Calculations on Rh₂Si₂Y (I4/mmm) with PBEsol (remark: without LO-TO splitting) yield a highest-frequency Γ mode without LO–TO splitting of 458 cm-1.
Calculations on FeO₆RbZr₂ (Amm2) with PET-OMat-S (machine-learned potential) (remark: not the ground state; without LO-TO splitting) yield a highest-frequency Γ mode without LO–TO splitting of 775 cm-1.
Calculations on AlGa₂InO₆ (R3) with MACE-MPA-0 (machine-learned potential) (remark: without LO-TO splitting) yield a highest-frequency Γ mode without LO–TO splitting of 644 cm-1.
With SevenNet-l3i5 (machine-learned potential), we obtain for InO₃Sc (R3c) (remark: without LO-TO splitting) a highest-frequency Γ mode without LO–TO splitting of 595 cm-1.
With MACE-MPA-0 (machine-learned potential), we obtain for La₂LuO₇Ta (Cmmm) (remark: without LO-TO splitting) a highest-frequency Γ mode without LO–TO splitting of 707 cm-1.
With PBEsol, we obtain for wurtzite InN (P63mc) (+2.4% shear strain between [0001] and [1-100]) (remark: without LO-TO splitting) a highest-frequency Γ mode without LO–TO splitting of 560 cm-1. In experiments on InN (F-43m), the highest zone-centre phonon is 457 cm⁻¹ (film, Raman scattering).
With PET-MAD-S 1.6 (machine-learned potential), we obtain for NaY2CuS4 (Cmcm) (remark: without LO-TO splitting) a highest-frequency Γ mode without LO–TO splitting of 334 cm-1.
With GFN1-xTB (tight binding), we obtain for rutile O₂Ti (P4₂/mnm) (remark: without LO-TO splitting) a highest-frequency Γ mode without LO–TO splitting of 668 cm-1. Experimentally, O2Ti (P42/mnm) has a highest zone-centre phonon of 826 cm⁻¹ (rutile, B2g, highest Raman-active mode).
With vdW-DF2, we obtain for BrPTi (P6̄m2) (+1.5% biaxial strain parallel to (0001)) (remark: without LO-TO splitting) a highest-frequency Γ mode without LO–TO splitting of 401 cm-1.
Calculations on C₂NbTa (R3̄m) (+2.25% strain along [0001], no Poisson relaxation) with PBEsol (remark: without LO-TO splitting) yield a highest-frequency Γ mode without LO–TO splitting of 648 cm-1.
With PBE, we obtain for C1b CoMnSb (remark: without LO-TO splitting) a highest-frequency Γ mode without LO–TO splitting of 243 cm-1.
Calculations on CdN₂Zr (R3̄m) with PBE (remark: without LO-TO splitting) yield a highest-frequency Γ mode without LO–TO splitting of 567 cm-1.
With PET-OMAD-S (machine-learned potential), we obtain for Cd₂MgSSe₂ (Imm2) (remark: without LO-TO splitting) a highest-frequency Γ mode without LO–TO splitting of 330 cm-1.
Calculations on D019 Al₃Y (P6₃/mmc) (-3.6% biaxial (0001) strain at constant perpendicular cell length) with r²SCAN (remark: without LO-TO splitting) yield a highest-frequency Γ mode without LO–TO splitting of 348 cm-1.
With PBE, we obtain for MgO (+1.5% biaxial strain parallel to (111)) (remark: without LO-TO splitting) a highest-frequency Γ mode without LO–TO splitting of 343 cm-1. When unstrained MgO (rocksalt, Fm-3m) is measured, the highest zone-centre phonon is 396 cm⁻¹ (single crystal, 300 K, infrared spectroscopic ellipsometry).
Calculations on AlGa₂N₃ (P3m1) (+3% biaxial (0001) strain at constant perpendicular cell length) with PBEsol (remark: without LO-TO splitting) yield a highest-frequency Γ mode without LO–TO splitting of 709 cm-1.
With PET-MAD-S 1.6 (machine-learned potential), we obtain for Ge₂N₄SnZn (Cm) (remark: without LO-TO splitting) a highest-frequency Γ mode without LO–TO splitting of 839 cm-1.
Calculations on Al₂AsBi₂In (Cm) with PBEsol (remark: without LO-TO splitting) yield a highest-frequency Γ mode without LO–TO splitting of 329 cm-1.
With PET-OMat-S (machine-learned potential), we obtain for HfO2 (P42/nmc) (+1% biaxial strain in the (001) plane) (remark: without LO-TO splitting) a highest-frequency Γ mode without LO–TO splitting of 637 cm-1. In the lab, unstrained HfO2 (monoclinic, P21/c) shows a highest zone-centre phonon of 774 cm⁻¹ (highest Raman-active mode, Raman spectroscopy).
With PBE, we obtain for ZrTiN2 (P4/mmm) (remark: without LO-TO splitting) a highest-frequency Γ mode without LO–TO splitting of 549 cm-1.
With MACE-MPA-0 (machine-learned potential), we obtain for BaSrTi2S6 (P-6m2) (remark: without LO-TO splitting) a highest-frequency Γ mode without LO–TO splitting of 388 cm-1.
Calculations on GeO₈Si₂Sn (P2/m) with rigid-ion Morse (force field) (remark: without LO-TO splitting) yield a highest-frequency Γ mode without LO–TO splitting of 970 cm-1.
Calculations on AlW₆ (Fmmm) with GFN1-xTB (tight binding) (remark: without LO-TO splitting) yield a highest-frequency Γ mode without LO–TO splitting of 282 cm-1.
With rev-vdW-DF2, we obtain for 1T-GeSe₂ (P3̄m1) (keeping the SnSe₂ lattice) (remark: without LO-TO splitting) a highest-frequency Γ mode without LO–TO splitting of 243 cm-1.